Computed values

[PBE] PbSrHf2O6 [Pmm2, #25]: mean atomic volume = 14.5 Å3/atom
[PET-OMat-S (machine-learned potential)] BiYAl2O6 [I-42m, #121], at 4 GPa: mean atomic volume = 10.4 Å3/atom
[PBE] cubic perovskite SrFeO3, without spin polarization: mean atomic volume = 11.0 Å3/atom
[PET-OMat-S (machine-learned potential)] InGa4Sb5 [R3m, #160], ε_[0001] = -1%, uniaxial: mean atomic volume = 31.1 Å3/atom
[LDA] O1-NiO2, ε_biax = -0.75% in the (0001) plane: mean atomic volume = 8.9 Å3/atom
[rev-vdW-DF2] Pt2SSe3 [P3m1, #156]: mean atomic volume = 20.7 Å3/atom
[SCAN] alpha-MoSi2: mean atomic volume = 13.3 Å3/atom; vs experiment: volume = 13.42 Å³/atom (diffraction)
[PBE] Cs2PdAgF6 [Fm-3m, #225]: mean atomic volume = 18.2 Å3/atom
[PBEsol] InGaAl2P4 [R3m], -1.5% uniaxial strain along [0001]: mean atomic volume = 21.4 Å3/atom
[PBEsol] ScBi2FeO6 [R3], +1% biaxial strain in the (0001) plane: mean atomic volume = 13.1 Å3/atom
[r2SCAN+D3(BJ)] In2SeS [C2/m, #12]: mean atomic volume = 28.0 Å3/atom
[Vashishta (force field)] SiO2 [C2, #5], at 2.5 GPa: mean atomic volume = 15.8 Å3/atom; vs experiment: SiO2 (P3221) at ambient pressure: volume = 12.55 Å³/atom (diffraction)